DFT results

AcInOSe2 (P4/nmm), on the lattice of AcInOS2 by HSE06 hybrid DFT -> calculated minimum direct band gap 1.449 eV, hole effective mass (harmonic mean over directions) 0.481 mₑ
Pb₂STe (No. 160), (0001) plane strained biaxially by +1% by revTPSS -> calculated minimum direct band gap 0.645 eV
Sr₃MnN₃ (No. 63) by HSE06 hybrid DFT -> calculated minimum direct band gap 1.727 eV, largest local spin magnetic moment μ_spin 2.076 μB
calcium ferrite-type CaAl₂O₄ (No. 62), 12 GPa by LC-ωPBE -> calculated minimum direct band gap 12.69 eV
C₃₄H₁₆ (No. 14), (001) plane strained biaxially by -0.75% by PBEsol+D3(BJ) -> calculated minimum direct band gap 1.498 eV
chalcopyrite CuAlTe₂, -0.8% strain applied along the [100] axis by DFT (PBEsol) -> calculated minimum direct band gap 1.163 eV; vs experimental value: unstrained CuAlTe2 (I-42d): band gap = 2.06 eV
chalcopyrite CuGaS2 (I-42d) by evGW@r²SCAN -> calculated minimum direct band gap 2.095 eV; vs experimental value: band gap = 2.5 eV (chalcopyrite, 298 K, direct)
Na₂MgSiS₄ (No. 121), with the lattice vectors of Na₂MgGeS₄ by DSH -> calculated minimum direct band gap 5.263 eV
B8 MgTe, uniaxial ε_[11̄00] = +1%, ε⊥ = 0 by HSE06 hybrid DFT -> calculated minimum direct band gap 2.630 eV, hole effective mass (harmonic mean over directions) 0.306 mₑ, strain-induced change in total energy 0.737 meV atom⁻¹, uniaxial stress (+ tensile, − compressive) 0.813 GPa; vs experimental value: unstrained MgTe (F-43m): band gap = 3.5 eV (quoted in the Experimental column of Table 1)
Pb₂Al₂O₅ (No. 71) by DD-RSH-CAM -> calculated minimum direct band gap 4.608 eV
Ca₂AgBiSe₄ (No. 10) by AM05 -> calculated minimum direct band gap 0.657 eV
SnTeS₄ (No. 2), (100) plane strained biaxially by +0.5% by revM11 -> calculated minimum direct band gap 5.991 eV
Ca₂GeF₈ (No. 12) by HSE06 hybrid DFT -> calculated minimum direct band gap 7.877 eV
Ba₂HfO₄ (No. 139), 15 GPa by mTASK -> calculated minimum direct band gap 5.176 eV
LiCaLuF₆ (No. 143) by PBEsol+D3(BJ) -> calculated minimum direct band gap 7.719 eV
Ba₄SnBr₁₀ (No. 87) by AM05 -> calculated minimum direct band gap 3.663 eV